First-principles data

CuBiO2 in C2/m
functional: PBEsol+U
volume: 17 Å³/atom

MgSnSi2Sb4 in I-4
functional: GGA-PBEsol
volume: 29 Å³/atom

RbK3N4F2 in Cm
functional: r²SCAN+SOC
volume: 19 Å³/atom

FrLaS2 in P63/mmc
functional: SCAN+rVV10
volume: 33 Å³/atom

ZnTeO4 in P2/c, at 4 GPa
functional: HSE
volume: 11 Å³/atom

MoGeSi in I4mm
functional: r²SCAN
volume: 14 Å³/atom

Zr4AsC2S in P-6m2
functional: MACE-MPA-0 (machine-learned potential)
volume: 16 Å³/atom

Au3Sn4 in C2/m
functional: GGA-PBEsol
volume: 24 Å³/atom

Nb5Mn in P4/mmm
functional: MACE-MPA-0 (machine-learned potential)
volume: 17 Å³/atom

rocksalt CaO, -1.6% biaxial strain in the (111) plane
functional: N12
volume: 13 Å³/atom
experiment: unstrained CaO (Fm-3m): volume = 13.92 Å³/atom (300 K, diffraction)

InAl3N3As in R3m, -0.75% biaxial strain in the (0001) plane
functional: HSE12s+SOC
volume: 14 Å³/atom

Sr4LaZn in P4/mmm
functional: GGA-PBEsol
volume: 40 Å³/atom

CsBeCl3 in Cmc21
functional: PET-OMAD-S (machine-learned potential)
volume: 29 Å³/atom

GaAl2N2P in Cm
functional: r²SCAN
volume: 14 Å³/atom

MnZnO2 in P-4m2
functional: rigid-ion Morse (force field)
volume: 13 Å³/atom

CuCl3 in C2/m, -1.2% uniaxial strain along [001]
functional: r²SCAN+D3(BJ)
volume: 21 Å³/atom